compound, symmetry, system, method, result, experiment
NbSi2C3, I-4m2, -, DFT (PBEsol), lattice constant a 3.159 Å; lattice constant c 13.93 Å; density 4.425 g/cm³; mean distance to the nearest neighbour 1.931 Å, -
ordered In0.25Al0.75P0.75As0.25, Pmm2, at 4.5 gigapascals, DFT (r2SCAN), lattice constant a 3.916 Å; lattice constant b 3.916 Å; lattice constant c 11.08 Å; density 3.554 g/cm³; mean distance to the nearest neighbour 2.372 Å; shortest distance from P to its first shell of neighbours 2.341 Å, -
InGa3N4, Amm2, -1% biaxial strain in the (001) plane, DFT (r2SCAN), lattice constant a 3.236 Å; lattice constant b 6.492 Å; lattice constant c 9.396 Å; density 6.392 g/cm³; mean distance to the nearest neighbour 1.966 Å; shortest distance from In to its first shell of neighbours 2.090 Å, -
SrAl2C2, P-3m1, +0.8% biaxial strain in the (0001) plane, DFT (r2SCAN), lattice constant a 3.547 Å; lattice constant c 6.569 Å; density 3.843 g/cm³; mean distance to the nearest neighbour 2.251 Å; shortest distance from Al to its first shell of neighbours 2.102 Å; longest distance from Al to its first shell of neighbours 2.130 Å, -
HfZrS4, P2/m, -1% uniaxial strain along [010], HSE06+D3, lattice constant a 6.314 Å; lattice constant b 3.603 Å; lattice constant c 12.33 Å; density 4.780 g/cm³; mean distance to the nearest neighbour 2.534 Å; shortest distance from Zr to its first shell of neighbours 2.547 Å, -
beta-HfBaP2O8, -, -, DFT (r2SCAN), lattice constant a 5.263 Å; lattice constant c 7.516 Å; density 4.658 g/cm³; mean distance to the nearest neighbour 1.689 Å, -
BiLu2AsO8, C2, "biaxial ε_∥ = +2.4%, (001) plane", DFT (r2SCAN), lattice constant a 7.379 Å; lattice constant b 11.30 Å, -
Pt4VMnTa2, Cmmm, -, DFT (r2SCAN), lattice constant a 5.525 Å; lattice constant b 7.968 Å; lattice constant c 5.521 Å; density 17.06 g/cm³; mean distance to the nearest neighbour 2.754 Å, -
Zr2N2Te, P63/mmc, at 10 gigapascals, DFT (r2SCAN), lattice constant a 3.636 Å; lattice constant c 13.75 Å; density 7.132 g/cm³; mean distance to the nearest neighbour 2.312 Å; shortest distance from Te to its first shell of neighbours 3.014 Å; longest distance from Te to its first shell of neighbours 3.636 Å, -
In2AlMgSr2, Cm, -, DFT (r2SCAN), lattice constant a 11.74 Å; lattice constant b 4.953 Å; lattice constant c 8.157 Å; density 4.367 g/cm³; mean distance to the nearest neighbour 3.052 Å; β of the conventional cell 133.0 °, -
Mg2C3, Pnnm, "biaxial ε_∥ = -2.4%, (001) plane", DFT (r2SCAN), lattice constant a 5.137 Å; lattice constant b 6.249 Å; lattice constant c 3.800 Å; density 2.304 g/cm³; mean distance to the nearest neighbour 1.656 Å; shortest distance from C to its first shell of neighbours 1.319 Å, "Mg2C3 (Pnnm): a = 5.279 Å (powder X-ray diffraction, on the paper's own axes); unstrained Mg2C3 (Pnnm): density 2.21 g/cm³ (X-ray density)"
La2PdCu3, Pmm2, -, DFT (r2SCAN), lattice constant a 3.895 Å; lattice constant b 4.289 Å; lattice constant c 7.594 Å; density 7.524 g/cm³; mean distance to the nearest neighbour 2.692 Å, -
ordered Na0.5Li0.5TaS2, P-3m1, -, hybrid DFT (HSE06), lattice constant a 3.352 Å; lattice constant c 13.56 Å; density 6.542 g/cm³; mean distance to the nearest neighbour 2.531 Å; shortest distance from Na to its first shell of neighbours 2.792 Å; longest distance from Na to its first shell of neighbours 2.792 Å, -
Sc3Se2S, Immm, -, DFT (r2SCAN), lattice constant a 3.803 Å; lattice constant b 5.340 Å; lattice constant c 11.54 Å; density 4.606 g/cm³; mean distance to the nearest neighbour 2.609 Å; shortest distance from Se to its first shell of neighbours 2.687 Å, -
LiO, P-6m2, at 4 gigapascals, DFT (r2SCAN), lattice constant a 3.044 Å; lattice constant c 3.880 Å; density 2.447 g/cm³; mean distance to the nearest neighbour 1.773 Å; shortest distance from Li to its first shell of neighbours 1.917 Å; longest distance from Li to its first shell of neighbours 2.114 Å, LiO (P63/mmc) at ambient pressure: density 2.36 g/cm³ (given as specific gravity)
ordered GaAs0.5Sb0.5, Cm, uniaxial strain ∥ [100]: -3%, DFT (r2SCAN), lattice constant a 13.40 Å; lattice constant b 4.190 Å; lattice constant c 7.281 Å; density 5.537 g/cm³; mean distance to the nearest neighbour 2.483 Å; shortest distance from Sb to its first shell of neighbours 2.597 Å, -